Computed values

crystal	symmetry	case	experimental value	method	remark	result
La2MnAlSe6	P4/mmm, tetragonal	-	-	r2SCAN meta-GGA	-	total magnetic moment per atom 0.40 μ_B/atom
trigonal Te	P3_121, trigonal	uniaxially strained by -0.75% along [11-20]	unstrained Te (P3121): band gap = 0.33 eV (298 K)	r2SCAN meta-GGA	-	calculated lowest direct band-gap energy E_dir 0.494 eV
Cs2RbTaSe8	I-42m	-	-	MACE-MPA-0 (machine-learned potential)	doubtful: it relaxed to a cell whose proportions differ from the given one's by over 8%	ΔHf -0.74 eV atom⁻¹
Si3Ge8C	Pm, monoclinic	-	-	PET-OMat-S (machine-learned potential)	-	cell volume per atom 20.5 Å^3/atom
WMoS2Se2	P-6m2, hexagonal	uniaxially strained by -1% along [1-100]	WMoS2Se2 (alloy, P63/mmc): optical gap = 1.74 eV (nanostructure, UV-Vis absorbance)	PBE+D3(BJ)	-	calculated band gap 0.65 eV
SnReS2Se2	P3m1	-3% biaxial strain in the (0001) plane	-	r2SCAN+D3(BJ)	-	cell parameter a 3.384 Å; lattice constant c 24.95 Å; D_calc 7.072 g/cm3; nearest-neighbor distance averaged over all atoms 2.526 Å; shortest S–neighbor distance in the first coordination shell 2.395 Å; longest S bond length in the first coordination shell 2.539 Å
murashkoite (FeP)	-	biaxial ε∥ = -1%, (010) plane	-	GGA-PBEsol	-	total magnetic moment per atom 0.00 μ_B/atom
CdGaAlSe4	I-4, tetragonal	-	-	DFT-LDA	-	elastic Debye temperature θD 239.7 K
rock-salt InAs	Fm-3m, cubic	-	InAs (F-43m): volume = 27.79 Å³/atom (diffraction)	DFT-LDA	-	cell volume per atom 22.2 Å^3/atom
β-Mn2V2O7	-	uniaxially strained by -1.2% along [010]	-	vdW-DF	-	total magnetic moment per atom 0.91 μ_B/atom
ScGa2N3	P3m1	-	-	HSE06 hybrid DFT	-	calculated band gap 3.22 eV
Cd3SeTe2	P-3m1, trigonal	-	-	PBE+SOC	-	density of states within about 0.2 eV of the Fermi energy 0.336 states/eV per atom
MnFe4Co2	Fmm2, orthorhombic	biaxial ε∥ = +1.6%, (001) plane	-	GGA-PBE	-	density of states within about 0.2 eV of the Fermi energy 0.981 states/eV per atom; degree of spin polarisation around EF -2.55 %; max. atomic spin moment ms 2.682 μB; ΔE vs. the undeformed cell 6.873 meV/atom; average in-plane stress (σxx + σyy)/2 (tensile > 0) 5.652 GPa
SnSiO4	Cmmm, orthorhombic	-	-	PW91	-	cell volume per atom 10.2 Å^3/atom
IrCu	P4/mmm, tetragonal	-	-	DFT-LDA	-	ρλ perpendicular to the c-axis 3.975 10⁻¹⁶ Ω m²; ρλ figure of merit for c-axis transport 5.071 10⁻¹⁶ Ω m²
Ga3AlO6	Cm, monoclinic	biaxially strained by -2.25% in the (010) plane, cell otherwise fixed	-	PET-OMAD-S (machine-learned potential)	-	ΔE vs. the undeformed cell 14.28 meV/atom; average in-plane stress (σxx + σyy)/2 (tensile > 0) -10.19 GPa